| Crystal | Space group | Case | Functional | Remark | Result | measured |
|---|---|---|---|---|---|---|
| Sc<sub>2</sub>BC<sub>2</sub> | I4/mmm | - | revTPSS | - | N(E) within ~0.2 eV of E<sub>F</sub> 0.367 states/eV per atom | - |
| ordered Hf<sub>0.5</sub>Zr<sub>0.5</sub>Ni<sub>3</sub> | P-6m2 | - | MACE-MPA-0 (machine-learned potential) | - | formation enthalpy -0.48 eV atom⁻¹ | - |
| Na<sub>2</sub>Mg<sub>2</sub>SiSe | Pmm2 | - | SevenNet-l3i5 (machine-learned potential) | - | formation enthalpy -0.32 eV atom⁻¹ | - |
| Na4Mg2CS2 | P4/mmm | - | PBE | - | computed band gap 0.00 eV | - |
| FePt<sub>2</sub>Ni | P4/mmm | at p = 1.5 GPa | PBE | - | ΔV/V<sub>0</sub> -0.694 % | - |
| Ag<sub>2</sub>Ni<sub>2</sub>OF<sub>6</sub> | Fd-3m | - | r2SCAN | - | total magnetic moment per atom 0.00 Bohr magnetons per atom | - |
| Mg<sub>3</sub>Al<sub>2</sub>N<sub>4</sub> | C2/c | ε<sub>biax</sub> = +2% in the (100) plane | SevenNet-0 (machine-learned potential) | - | E<sub>strain</sub> 5.957 meV per atom; ⟨σ<sub>∥</sub>⟩ (tension positive) 4.140 GPa | - |
| rock-salt ScS | Fm-3m | - | r2SCAN | - | cell volume per atom 17.7 Å³ per atom | volume 17.23 Å³/atom (diffraction) |
| AlN | - | ε<sub>biax</sub> = +3.6% in the (0001) plane | PBEsol | without LO-TO splitting | highest optical phonon frequency at Γ 688 cm-1 | AlN (F-43m): highest zone-centre phonon 646 cm⁻¹ (film, infrared spectroscopic ellipsometry) |
| PdSe | P4<sub>2</sub>/m | +2% [100] uniaxial strain, lateral dimensions fixed | MACE-MPA-0 (machine-learned potential) | - | E<sub>strain</sub> 2.929 meV per atom; applied uniaxial stress (σ > 0 for tension) 2.220 GPa | - |
| MgCdZnO<sub>3</sub> | P3m1 | - | MACE-MPA-0 (machine-learned potential) | - | min. optical phonon freq. at Γ (imag. as negative) 31.16 cm-1 | - |
| CoBiVO5 | P-1 | - | PBE+U | - | a-axis length 5.331 Å; b lattice parameter 6.979 Å; c-axis length 7.068 Å | - |
| ZnO | - | +1.5% strain applied along the [0001] axis | GW (G₀W₀@PBE) | - | computed direct band gap 1.979 eV | unstrained ZnO (P63mc): band gap 3.4 eV (298 K) |
| InGa2N3 | R3 | +2.4% biaxial strain in the (0001) plane | PBE | - | harmonic mean of the directional hole effective masses 0.204 m_e; E<sub>strain</sub> 13.88 meV per atom; ⟨σ<sub>∥</sub>⟩ (tension positive) 6.926 GPa | - |
| Ge5Si9 | R3m | - | PBE | - | cell volume per atom 21.6 Å³ per atom | - |
| WSnS<sub>3</sub>Te | P-6m2 | - | LDA | doubtful: it includes the strain energy of another functional's geometry | formation enthalpy -0.46 eV atom⁻¹ | - |
| Mn2BiCl | P-6m2 | - | PBE | - | a-axis length 4.120 Å; c-axis length 6.454 Å; ρ<sub>calc</sub> 6.201 g cm⁻³; mean distance to the closest neighbouring atom 2.841 Å | - |
| SbAgF4 | R-3m | - | SevenNet-0 (machine-learned potential) | - | single-crystal elastic constant C44 16.04 GPa | - |
| PtNiGeSi | P2<sub>1</sub>/m | applied [001]–[010] shear of +4.5% | optB88-vdW | - | N(E) within ~0.2 eV of E<sub>F</sub> 0.370 states/eV per atom | - |
| ThIrCd | P-62m | - | r2SCAN | - | ρ<sub>calc</sub> 13.28 g cm⁻³; mean distance to the closest neighbouring atom 2.891 Å; a-axis length 7.572 Å; c-axis length 4.054 Å; avg. NN distance at the Cd site (12 neighbors) 3.158 Å | - |
| rock-salt MgSe | - | - | GW (G₀W₀@PBE) | - | computed band gap 2.90 eV | MgSe (zincblende, F-43m): band gap 4.0 eV |
| PbCdSSe | P3m1 | - | PET-MAD-S 1.6 (machine-learned potential) | - | formation enthalpy -0.61 eV atom⁻¹ | - |
| 2H-SiC | P63mc | - | SCAN | - | energy relative to zinc blende 4.83 meV per atom | - |
| SiGeN2F2 | Cmmm | at 6 GPa | PBE+D3 | - | computed direct band gap 1.323 eV | - |
| WSiGe | P3<sub>2</sub>12 | +0.75% strain applied along the [0001] axis | PBEsol | - | E<sub>strain</sub> 0.733 meV per atom; applied uniaxial stress (σ > 0 for tension) 2.231 GPa | - |
| SnO | Pmn2<sub>1</sub> | ε<sub>biax</sub> = +2.4% in the (010) plane | LDA | - | E<sub>strain</sub> 5.113 meV per atom; ⟨σ<sub>∥</sub>⟩ (tension positive) 1.782 GPa | - |
| ordered Sc<sub>0.5</sub>In<sub>0.5</sub>N | Cm | -0.75% strain applied along the [010] axis | PBE | - | longest In bond length in the first coordination shell 2.365 Å; average Poisson strain 0.175 % | - |
| MgCdNF | P3m1 | - | SevenNet-0 (machine-learned potential) | - | cell volume per atom 15.8 Å³ per atom | - |
| ZnInAlO<sub>4</sub> | Imma | - | PBE+D3(BJ) | doubtful: it includes the strain energy of another functional's geometry | formation enthalpy -2.03 eV atom⁻¹ | - |
| TaWMo<sub>2</sub>Se<sub>8</sub> | Pmm2 | applied [100]–[001] shear of +3.38% | PBE+D3(BJ) | - | computed band gap 0.00 eV | - |
| SrY<sub>2</sub>Si<sub>2</sub> | P4mm | -2% strain applied along the [001] axis | PBE | - | cell volume per atom 36.6 Å³ per atom | - |
| B2 RhAl | - | - | r2SCAN | - | cell volume per atom 13.4 Å³ per atom | - |